First-principles data

We ran GGA-PBEsol on Ca2Li4Zn3Ga (space group P-4m2) (on the lattice of Ca2Au4Zn3Ga) and found that its calculated energy band gap is 0.0 eV. We ran DD-r2SCANH on rhombohedral LaOF (space group R-3m) and found that its calculated energy band gap is 7.0 eV. We ran HSE06+D3(BJ) on C26H16O2 (space group P2_1/c) (biaxially strained by +2% in the (010) plane) (remark: doubtful: the cell isn't fully relaxed) and found that its calculated energy band gap is 2.6 eV. When Fe2MnNi (space group Fm-3m) (in the Fe2MnPt lattice) is calculated with PBEsol+SOC, the calculated energy band gap is 0.0 eV. When MgPb2Te6Zn3 (space group Pmm2) is calculated with DD-r2SCANH, the calculated energy band gap is 1.4 eV. When SnHg3S4 (space group P-43m) (-1% biaxial strain in the (001) plane) is calculated with HSE, the calculated energy band gap is 1.0 eV. We ran r²SCAN on Ca4Nb2O9 (space group P63/m) and found that its calculated energy band gap is 4.5 eV. We ran TPSS on Ga2LaNi4Y (space group P-6m2) (biaxially strained by +3.6% in the (0001) plane) and found that its calculated energy band gap is 0.0 eV. When C4H5N3O2 (space group P1) (external pressure of 3 GPa) is calculated with HSE06+D3(BJ), the calculated energy band gap is 3.2 eV. When NpSi2 (neptunium disilicide) (space group C2/c) (biaxially strained by +4.5% in the (001) plane) is calculated with SCAN+rVV10, the calculated energy band gap is 0.0 eV. We ran HSE on BaIrNiSi2 (space group I-4m2) and found that its calculated energy band gap is 0.0 eV. When GeS4Sc2 (space group Fd-3m) (in the Sc2GeSe4 lattice) is calculated with HSE, the calculated energy band gap is 2.1 eV. When I6MnRb2 (space group Fm-3m) is calculated with GGA-PBEsol, the calculated energy band gap is 0.0 eV. We ran GGA-PBEsol on Cd2Se3Sn2Te (space group C2/m) (external pressure of 0.5 GPa) and found that its calculated energy band gap is 0.0 eV. We ran HSE on BiTaO4 (space group I41/amd) and found that its calculated energy band gap is 4.0 eV. Experiment gives BiTaO4 (P-1) a band gap of 2.77 eV (powder, UV-visible diffuse reflectance). When ZrPd (space group P4/nmm) (on the lattice of NbPd) is calculated with SCAN, the calculated energy band gap is 0.0 eV. When SrLa2TiO6 (space group R-3) is calculated with HSE, the calculated energy band gap is 4.8 eV. We ran r2SCAN0 on Bi2O2Se3Sr2 (space group C2/m) and found that its calculated energy band gap is 2.6 eV. We ran CAM-B3LYP on S7Y2Zr2 (space group Fd-3m) and found that its calculated energy band gap is 4.4 eV. When Ca4CoNi3Ga8 (space group Cm) (on the lattice of Ba4CoNi3Ga8) is calculated with HSEsol, the calculated energy band gap is 0.0 eV. When C10H20MgO12 (space group P-1) (external pressure of 0.5 GPa) is calculated with DD-r2SCANH, the calculated energy band gap is 6.1 eV. We ran HSE on O6SrTeZr (space group P312) (external pressure of 6 GPa) and found that its calculated energy band gap is 4.8 eV. We ran HSE06+D3 on C6H12N2O4 (space group P-1) (external pressure of 1 GPa) and found that its calculated energy band gap is 4.8 eV. We ran HSE on Sc2Se3 (scandium(III) selenide) (space group Fddd) (biaxially strained by -1% in the (001) plane) and found that its calculated energy band gap is 1.4 eV. In the lab, unstrained Sc2Se3 (Fddd) shows a band gap of 2.13 eV.